{"compound": "galena (PbS)", "system": "I_{S}, substitution level 1/16", "method": "WC", "remark": "doubtful: it includes the strain energy of another functional's geometry", "substitutional energy [eV]": 0.8}
{"compound": "Pb5SnS6", "space_group": "C2/m, no. 12", "method": "CHGNet 0.3.0 (machine-learned potential)", "cell volume per atom [A^3/atom]": 27}
{"compound": "Cu4AuSn", "space_group": "C2, no. 5", "method": "HISS", "calculated VBM–CBM gap [eV]": 0.0}
{"compound": "CaY2GaO", "space_group": "P4/mmm, no. 123", "method": "r2SCAN meta-GGA", "K0 [GPa]": 80}
{"compound": "SbAsP6", "space_group": "R3", "method": "r2SCAN meta-GGA", "K0 [GPa]": 40}
{"compound": "Ba2SrB2O6", "space_group": "C2/m, no. 12", "method": "WC", "remark": "doubtful", "mh* (harmonic average over directions) [m_e]": 1.679}
{"compound": "ScIrGa2", "space_group": "Cmcm", "method": "PET-MAD-S 1.6 (machine-learned potential)", "remark": "without LO-TO splitting", "highest optical phonon frequency at Γ [cm⁻¹]": 234}
{"compound": "Ti6Ga2C(111) slab", "space_group": "Fm-3m, no. 225", "system": "14.0 Å thick layer", "method": "DFT (PBEsol)", "D(E) averaged from about 0.2 eV below to about 0.2 eV above EF [states/eV per atom]": 1.350, "largest on-site spin moment [μB]": 0.394}
{"compound": "Nb4IrPd3Si4", "space_group": "Pm", "method": "optB88-vdW", "D(E) averaged from about 0.4 eV below to about 0.4 eV above EF [states/eV per atom]": 0.534}
{"compound": "In4Al3As7", "space_group": "Imm2", "system": "neutral Al-on-As antisite (next to 1 Al and 3 In), 28-atom cell, from the pure elements", "method": "DFT-LDA", "remark": "doubtful: it includes the strain energy of another functional's geometry", "formation enthalpy [eV]": 2.4}
{"compound": "Ti2Rh", "space_group": "I4/mmm, no. 139", "method": "r2SCAN meta-GGA", "cell volume per atom [A^3/atom]": 15}
{"compound": "B4C2SeS", "space_group": "I-4, no. 82", "method": "rMGGAC", "50th-percentile optical transition energy [eV]": 7.933}
{"compound": "YbZn2As2", "space_group": "P-3m1, no. 164", "system": "Va_{Yb}[0], supercell of 30 atoms", "method": "DFT (PBEsol)", "remark": "doubtful", "D(E) averaged from about 0.4 eV below to about 0.4 eV above EF [states/eV per atom]": 2.413}
{"compound": "Ni6Zn2C", "space_group": "Fm-3m, no. 225", "method": "PET-OMat-S (machine-learned potential)", "E_f [eV/atom]": -0.2}
{"compound": "Pb3Sn2S3Se2(110) slab", "space_group": "I4mm, no. 107", "system": "11.8 Å thick layer", "method": "SCAN", "conduction band minimum below the vacuum level [eV]": 3.2}
{"compound": "TaMo", "space_group": "P4mm, no. 99", "system": "Va_{Ta}[0] (next to 8 Mo), supercell of 24 atoms", "method": "HSE06 hybrid DFT", "D(E) averaged from about 0.4 eV below to about 0.4 eV above EF [states/eV per atom]": 0.668}
{"compound": "Li2RaGeTe3Se", "space_group": "Cm, no. 8", "method": "MS0", "remark": "doubtful: it includes the strain energy of another functional's geometry", "E_mix (ref. Li2RaGeSe4 and Li2RaGeTe4, both I-42m) [meV/atom]": 10.03}
{"compound": "Hf2CSn", "space_group": "R-3m, no. 166", "system": "Y_{Hf}, substitution level 1/14", "method": "MACE-MPA-0 (machine-learned potential)", "substitutional energy [eV]": 0.8}
{"compound": "CaNi4Al8", "space_group": "C2/m, no. 12", "method": "vdW-DF3-opt2", "D(E) averaged from about 0.4 eV below to about 0.4 eV above EF [states/eV per atom]": 0.341}
{"compound": "TaRu5Al4", "space_group": "P4/mmm, no. 123", "system": "Mn_{Ru} (next to 4 Al, 6 Ru and 4 Ta), substitution level 1/20", "method": "r2SCAN meta-GGA", "unit-cell parameter a [Å]": 3.035, "lattice parameter c [Å]": 14.94, "avg. dopant–NN distance (14 neighbors) [Å]": 2.792, "relative change in mean atomic volume [%]": -0.569}
{"compound": "Na2SrCoO4", "space_group": "I-4", "method": "PET-OMat-S+D3(BJ) (machine-learned potential)", "K0 [GPa]": 72}
{"compound": "MgRu2Al3", "system": "(110) film, thickness t ≈ 9 Å (ordered-cell indices), Ga substitution at the outermost Al sites", "method": "OFR2", "D(E) averaged from about 0.2 eV below to about 0.2 eV above EF [states/eV per atom]": 0.465}
{"compound": "ScZrPd4Ga2", "space_group": "P-6m2, no. 187", "system": "Sc_{Zr}[0], 32-atom cell, chemical potentials of the pure elements", "method": "PET-MAD-S 1.6 (machine-learned potential)", "formation enthalpy [eV]": -0.4}
{"compound": "BiSb3SeTe5", "space_group": "Imm2, no. 44", "method": "DFT (PBEsol)", "remark": "doubtful: the cell and its end members may not have kept one structure", "E_mix (ref. Sb4SeTe5 and Bi4SeTe5, both Imm2) [meV/atom]": 0.328}
{"compound": "SnSTe", "space_group": "I41md, no. 109", "system": "Se_{Te}, substitution level 1/8", "method": "r2SCAN-L", "D(E) averaged from about 0.4 eV below to about 0.4 eV above EF [states/eV per atom]": 0.300}
{"compound": "wolframite-type MgWO4", "space_group": "P2/c, no. 13", "method": "WC", "calculated largest Eg near the Fermi energy [eV]": 3.350, "calculated ε(lowest unoccupied) − ε(highest occupied) [eV]": 3.350, "observed": "optical gap 4.17 eV (at an unstated temperature, by ultraviolet–visible spectroscopy, on a sample made by solid-state reaction)"}
{"compound": "Fe2Pt5Ge", "space_group": "Pbam, no. 55", "method": "DFT (PBEsol)", "D(E) averaged from about 0.4 eV below to about 0.4 eV above EF [states/eV per atom]": 1.046, "largest on-site spin moment [μB]": 3.100}
{"compound": "BaPd4BiP2", "space_group": "P4/mmm", "system": "Sb substituting for Bi, 1 in 4", "method": "DFT (PBEsol)", "substitutional energy [eV]": -0.4}
{"compound": "SnGeSe2", "space_group": "P21/c", "system": "neutral Ge-on-Se antisite (next to 2 Ge and 1 Sn), 32-atom cell, from the pure elements", "method": "r2SCAN+rVV10", "formation enthalpy [eV]": 2.3}
{"compound": "AgFeZr2F11", "space_group": "C2/m", "system": "Lu substituting for Zr, 1 in 4", "method": "r2SCAN meta-GGA", "remark": "doubtful", "substitutional energy [eV]": -0.5}
{"compound": "SrMgAg5", "space_group": "I-4m2", "system": "(100) surface, 7.2 Å film", "method": "r2SCAN meta-GGA", "calculated VBM–CBM gap [eV]": 0.0}
{"compound": "GaSBr", "space_group": "Pmn21, no. 31", "system": "sheet, number of layers: 3", "method": "DFT-LDA", "calculated VBM–CBM gap [eV]": 2.1}